According to PBEsol, tetragonal ThGa$_2$ (space group I4$_1$/amd) (+0.8% biaxial strain in the (001) plane) has a lowest optical phonon frequency at Γ (imaginary shown as negative) of 54.05 cm^-1.
According to PBEsol, tetragonal InSb (space group P4/mmm) (on the lattice of BiSb) has a lowest optical phonon frequency at Γ (imaginary shown as negative) of 15.11 cm^-1.
At the WC level, half-Heusler ScNiBi shows a Poisson's ratio (Voigt–Reuss–Hill average) of 0.253, a polycrystalline longitudinal elastic wave velocity v$_l$ of 4.534 km/s, a polycrystalline shear wave velocity of 2.608 km/s and a θ$_D$^el of 320.0 K.
At the LDA level, monoclinic Mg$_2$CuGeO$_4$ (space group Cm) (remark: doubtful: it includes the strain energy of another functional's geometry) shows a formation energy of -1.94 eV atom⁻¹.
According to PBE, GeSi5 (space group Pmma) (-2.4% uniaxial strain along [010], other dimensions held) has a calculated smallest valence-to-conduction band gap at the same k-point of 0.415 eV.
According to PBE, Cd2SeS (space group Pmn21) (+1.5% biaxial strain in the (001) plane) has a CBM effective mass of 0.08 mₑ.
At the PBEsol level, monoclinic MnZnAl$_4$Te$_8$ (space group C2) (+1% biaxial strain in the (001) plane) shows a maximum distance from Mn to its first-shell neighbors of 2.681 Å and a strain perpendicular to the (001) plane of -0.889 %.
According to r2SCAN, monoclinic ordered Ga$_{0.25}$Al$_{0.75}$P (space group Cc) (remark: doubtful) has a CBM effective mass of 0.34 mₑ.
According to PBEsol, hexagonal close-packed Pd (+2% biaxial strain in the (10-10) plane, other dimensions held) has a mean nearest-neighbour (NN) spacing of 2.733 Å, a shortest bond length from Pd to its first coordination sphere of 2.733 Å and a maximum distance from Pd to its first-shell neighbors of 2.830 Å.
According to r2SCAN+D3(BJ)-ATM, orthorhombic CdTe$_5$ (space group Pmna) (-0.5% uniaxial strain along [010]) has a DOS within ~0.4 eV of E$_F$ of 0.483 states/eV per atom.
According to HSE06@PBE, cubic PbZr$_3$O$_4$F$_6$ (space group Fm$\bar{3}$m) has a calculated energy gap of 4.25 eV.
At the vdW-DF level, tetragonal In$_2$AsBi (space group P$\bar{4}$m2) shows a formation energy of 0.08 eV atom⁻¹.
At the PBE level, orthorhombic Cd$_2$HgTe$_3$ (space group C222) (+2% biaxial strain in the (001) plane) shows a lattice parameter along the a axis of 6.765 Å, a b of 20.29 Å, a unit-cell edge length c of 6.457 Å, a theoretical density of 6.058 g/cm3, a mean nearest-neighbour (NN) spacing of 2.883 Å and a shortest bond length from Te to its first coordination sphere of 2.881 Å.
According to WC, hexagonal WSe$_3$ (space group P6/mmm) has a DOS within ~0.4 eV of E$_F$ of 0.747 states/eV per atom.
At the PET-OMat-S (machine-learned potential) level, CoB (space group Cmcm) (-1.2% uniaxial strain along [100]) shows a lowest optical phonon frequency at Γ (imaginary shown as negative) of 189.3 cm^-1.
According to LDA, trigonal AuCuGe$_2$ (space group P$\bar{3}$m1) has a DOS within ~0.2 eV of E$_F$ of 0.355 states/eV per atom and a mean Fermi velocity ⟨v$_F$⟩ of 9.914 10⁵ m/s.
According to revPBE, Au (space group Im-3m) has an atomic volume of 18.7 Å^3/atom. As measured, Au (Fm-3m) has a volume of 16.96 Å³/atom (diffraction).
At the PBE+D3(BJ) level, monoclinic ordered Sb$_2$S$_{1.5}$Te$_{1.5}$ (space group C2/m) (-2.4% uniaxial strain along [001]) shows an E(ε) − E(0) of 2.688 meV per atom and a stress along the uniaxial loading direction (positive for tension) of -1.245 GPa.
At the HSE06 level, tetragonal NiO (space group P4$_2$/mmc) (-2% uniaxial strain along [100]) shows a calculated energy gap of 2.23 eV. When unstrained NiO (rocksalt (cubic), Fm-3m) is measured, the band gap is 4.3 eV.
At the GLLB-SC level, tetragonal HfSnO$_4$ (space group P4/nbm) (remark: doubtful) shows a directionally averaged hole effective mass (harmonic mean) of 1.472 mₑ.
According to rev-vdW-DF2, trigonal PbSiCSn (space group P3m1) (at 4 GPa) has a volumetric strain of -4.972 %.
At the PBEsol level, monoclinic ordered W$_{0.5}$Mo$_{0.5}$GeSi (space group C2/m) (+1.5% biaxial strain in the (010) plane, other dimensions held) shows a mean nearest-neighbour (NN) spacing of 2.655 Å, a shortest bond length from Mo to its first coordination sphere of 2.684 Å and a maximum distance from Mo to its first-shell neighbors of 2.723 Å.
At the r2SCAN level, orthorhombic Ag$_2$PbGeSe$_4$ (space group Ama2) shows a CBM effective mass of 0.37 mₑ.
At the r2SCAN level, rhombohedral ordered In$_{0.75}$Ga$_{0.25}$As (space group R3m) (+1.6% biaxial strain in the (0001) plane) shows a strain perpendicular to the (0001) plane of -0.866 %.